Calculated properties

Task: estimate the PBE result for nickel.
Answer: bulk modulus 197 GPa
Experimentally, it has a bulk modulus of 190 GPa (fcc).

Q: What does MACE-MPA-0 (machine-learned potential) give for Co3Au3Al2 [No. 69]?
A: The bulk modulus is 150 GPa.

Q: What does MACE-MPA-0 (machine-learned potential) give for Ti3NO3 [No. 166]?
A: The bulk modulus is 183 GPa.

Q: What does PET-OMat-S+D3(BJ) (machine-learned potential) give for In4SeS3 [No. 156]?
A: The bulk modulus is 30 GPa.

Task: estimate the PBE result for Cd2SSe [No. 166].
Answer: bulk modulus 66 GPa

Q: What does PET-OMAD-S (machine-learned potential) give for calcium selenogallate [No. 82]?
A: The bulk modulus is 27 GPa.

Q: What does MACE-MPA-0 (machine-learned potential) give for KLaHfO4 [P4/nmm]?
A: The bulk modulus is 78 GPa.

Q: What does PET-OMat-S (machine-learned potential) give for Ca6BiPbN2 [No. 225]?
A: The bulk modulus is 53 GPa.

Q: What does SevenNet-l3i5+D3(BJ) (machine-learned potential) give for Al5P2As3 [No. 160]?
A: The bulk modulus is 85 GPa.

Q: What does PET-MAD-S 1.6 (machine-learned potential) give for TiTa2NbC4 [No. 10]?
A: The bulk modulus is 245 GPa.

Task: estimate the PBE result for TaNbP2 [No. 44].
Answer: bulk modulus 197 GPa

Task: estimate the PBE result for diamond cubic tin.
Answer: bulk modulus 36 GPa
When it is measured, the bulk modulus is 43 GPa (diamond cubic (alpha)).

Task: estimate the PET-OMAD-S (machine-learned potential) result for WMoN2 [P-3m1].
Answer: bulk modulus 358 GPa

Task: estimate the PBE result for Mg2AsCl [No. 160].
Answer: bulk modulus 26 GPa

Task: estimate the PBEsol result for In2GaSb3 [No. 44].
Answer: bulk modulus 45 GPa

Task: estimate the r2SCAN+D3(BJ)-ATM result for WMoS2Se2 [No. 187].
Answer: bulk modulus 52 GPa

Q: What does CHGNet 0.3.0 (machine-learned potential) give for R8 Si [R-3]?
A: The bulk modulus is 33 GPa.
Experimentally, it has a bulk modulus of 108 GPa (Si-XII (r8), pressure derivative fixed at 5, compression).

Q: What does PET-OMat-S (machine-learned potential) give for fluorite-type cobalt disilicide?
A: The bulk modulus is 178 GPa.
Measurements on CoSi2 (Fm-3m) find a bulk modulus of 158 GPa (298 K, 660 A film on Si(100), from fitted C11 and C12, Brillouin scattering).

Q: What does MACE-MPA-0 (machine-learned potential) give for MgHg3Se4 [No. 6]?
A: The bulk modulus is 40 GPa.

Task: estimate the PET-OMat-S (machine-learned potential) result for KCrP2O7 [No. 5].
Answer: bulk modulus 40 GPa

Q: What does LDA give for silver?
A: The bulk modulus is 137 GPa.
Measurements on it find a bulk modulus of 100.7 GPa (fcc).

Task: estimate the PBE result for Ge5Si9 [No. 160].
Answer: bulk modulus 78 GPa

Task: estimate the SevenNet-l3i5 (machine-learned potential) result for MnFe2Pd4Pt5 [No. 25].
Answer: bulk modulus 212 GPa

Task: estimate the PET-OMAD-S+D3(BJ) (machine-learned potential) result for InGa3S4 [No. 156].
Answer: bulk modulus 39 GPa